KW3Cl9 (P-31m): theory against experiment

Volume
- calculated, r2SCAN+U: 25.93 Å³/atom
- experiment: 24.47 Å³/atom (293 K, diffraction)